formula & space group & theory & volume [Å³ per atom] & measured \\
\hline
LaSbBr$_{6}$ & P3, No. 143 & r²SCAN & 34.6 & - \\
CsAu$_{3}$O$_{2}$ & P$\bar{3}$m1, No. 164 & r²SCAN & 26.1 & - \\
Rb$_{2}$BaI$_{4}$ & I$\bar{4}$2d, No. 122 & r²SCAN+rVV10 & 43.2 & - \\
fergusonite LaNbO4 & C2/c & r²SCAN & 14.0 & volume 13.85 Å³/atom (diffraction) \\
TlCaBr3 & Pnma & r²SCAN+rVV10 & 31.4 & - \\
CsZnGaAs$_{2}$ & I$\bar{4}$m2, No. 119 & r²SCAN+rVV10 & 25.6 & - \\
bismuth cobaltite (BiCoO$_{3}$) & Cc, No. 9 & r²SCAN+U & 12.2 & - \\
CuNi$_{2}$InS$_{4}$ & I$\bar{4}$2m, No. 121 & r²SCAN & 18.8 & - \\